DFT results

## Sr₄Bi₃(310) slab (I4̄3d), SrBi₂ termination above 2 Sr
r²SCAN+rVV10 results
work function: 3.61 eV

## Zr3V3C (Fd-3m), dilute Si solute
DFT-r2SCAN results
remark: it replaces V
heat of solution at saturation: 0.22 eV
change of volume: -1.8 Å³ per solute atom

## antiperovskite Mn3PtN (Pm-3m), (110) surface, ending in half a plane of Mn over MnPtN
DFT-r2SCAN results
surface energy: 1.67 J/m²

## SrAl₄O₇ (C2/c), F_O center, Wyckoff site 4e at 0, 0.47, 0.25, growth conditions giving the lowest defect formation energy
r²SCAN with HSE06 band edges results
remark: further charges may be stable
formation energy with Fermi level in mid gap: -0.03 eV

## C₆H₅Br₃Se(021) slab (C2/c), H (out of HBr) termination above a half layer of C₂H₂Br₂, H, C, C, Br (out of HBr) and H
r²SCAN+rVV10 results
tensile surface stress averaged over directions: 0.0 N/m

## In₂Se₂S (C2/m), Se_In center, 4i site, fractional coordinates 0.12, 0, 0.44, growth regime where this defect forms most readily
r²SCAN+rVV10 with HSE06 band edges results
remark: The perfect crystal gains by a distortion that a defect or a carrier set off in another calculation, so it is probably unstable at 0 K, and these numbers are for the undistorted form
formation energy with Fermi level in mid gap: 0.96 eV

## ordered Mg₀.₅Zn₀.₅Se(102) slab (I4̄2d), MgZnSe₂ termination above MgZnSe₂, from the bulk band edges
r²SCAN+rVV10 results
electron affinity: 3.63 eV

## bixbyite In2O3 (Ia-3), Sn on In's site next to a vacancy of O
DFT-r2SCAN results
lowest energy found relative to the nearest pair (charge +3, 4.78 Å apart): -0.27 eV
lowest energy found relative to the nearest pair (charge +3, 4.98 Å apart): -0.25 eV

## m-HfO₂, Mg_Hf–Zr_Hf complex
DFT-r2SCAN results
transition level above valence band (0/-2): 0.46 eV

## CdSe₁₋ₓSₓ (x = 0.886) (F4̄3m), statistically disordered mixed crystal
DFT-HSE06 results
theoretical band gap with spin-orbit coupling: 2.02 eV
theoretical gap bowing: 0.24 eV
bowing with spin-orbit coupling: 0.32 eV

## γ-Ti3O5 (C2/c)
r²SCAN+U results
volume: 10.9 Å³ per atom
measured: volume 10.68 Å³/atom (300 K, diffraction)

## zinc-blende ZnTe, Ruᵢ diffusion, neutral charge state, unpaired electrons: 2
RPA+ on r²SCAN's orbitals results
remark: The search reached its limit of time before it had tried every likely hop, so a lower path is likelier than usual; this method missed its lab check
migration barrier (in all three dimensions): 0.77 eV

## 2H-WSe₂, V_Se–V_Se complex
DFT-r2SCAN results
remark: at or just beyond a band edge in HSE06
transition level above valence band (-1/-2): 1.28 eV

## ordered Sr₀.₅Ca₁.₅Sn(011) slab (Pmc2₁), CaSn termination above Sr, from the bulk band edges
DFT-r2SCAN results
electron affinity: 2.69 eV

## BaBPO5 (P3121), (21-30) surface, ending in O over half a plane of O, BaP (out of Ba2BP2O2), O (out of 3 O), O (out of BO2), O, half a plane of O, BaBP (out of Ba2BP2O2), BO2, O, 3 O, O, BO (out of BO2) and BaP, from the bulk band edges
DFT-r2SCAN results
ionization potential: 7.01 eV

## Ti₆PdSb (Pm3̄)
DFT-r2SCAN results
states at Fermi level with spin-orbit coupling: 0.75 per eV per atom